Within PBE, a (010)-oriented surface of CuNa$_{2}$O$_{2}$ in Immm, No. 71 (4.5 Å film) is found to have a calculated E$_{gap}$ of 0.00 eV.

Within r2SCAN, InO$_{6}$Sc$_{3}$ in Pc, No. 7 is found to have an electron effective mass of 0.61 m0.

In the lab, PbSb2O6 (P-31m) shows a volume of 14.49 Å³/atom (diffraction). PbSb2O6 in P-31m was studied in WC, where its atomic volume equals 14.8 A^3/atom.

Cd$_{\mathrm{Ga}}$ (site 3 of 3) in AlGa$_{3}$N$_{3}$P in P3m1, No. 156 (1 in 12) was studied in LDA, where its electronic density of states near the Fermi level (within about 0.4 eV) equals 0.067 states/eV per atom.

Neutral V$_{\mathrm{O}}$ (site 2 of 2) in Ge$_{2}$HfO$_{8}$Zr in I$\bar{4}$, No. 82 (24-atom cell, from the pure elements) was studied in SevenNet-0 (machine-learned potential), where its formation enthalpy equals 3.98 eV.

Within PET-OMAD-S (machine-learned potential), InTaS2Se2 in P21/c is found to have a lowest zone-centre optic mode frequency (negative when imaginary) of 41.29 1/cm.

Within PBE+D3(BJ), a sheet of Bi2S3 is found to have an EA of 5.25 eV.

A nanosheet of Br$_{3}$In in C2/m, No. 12 (2 layers) was studied in r2SCAN+D3(BJ) (remark: doubtful), where its hole effective mass (harmonic mean over directions) equals 2.388 m0.

Within HSE06@PBE, a (110)-oriented surface of ClINaRb in P4mm, No. 99 (9.7 Å film) is found to have an ionisation energy of 6.39 eV.

Experiment gives GeSe (Pnma) a volume of 22.91 Å³/atom (diffraction). rocksalt GeSe in Fm$\bar{3}$m, No. 225 was studied in LDA, where its atomic volume equals 20.9 A^3/atom.

Within SCAN, Hf$_{\mathrm{Ti}}$ in C54 Ge$_{2}$Ti (25% Hf) is found to have an electronic density of states near the Fermi level (within about 0.4 eV) of 0.349 states/eV per atom.

Within PBEsol, the (11-20) surface of BAlAsSb in R3m (3.9 Å film) (remark: doubtful: it includes the strain energy of another functional's geometry) is found to have a surface formation energy of 0.69 J/m2.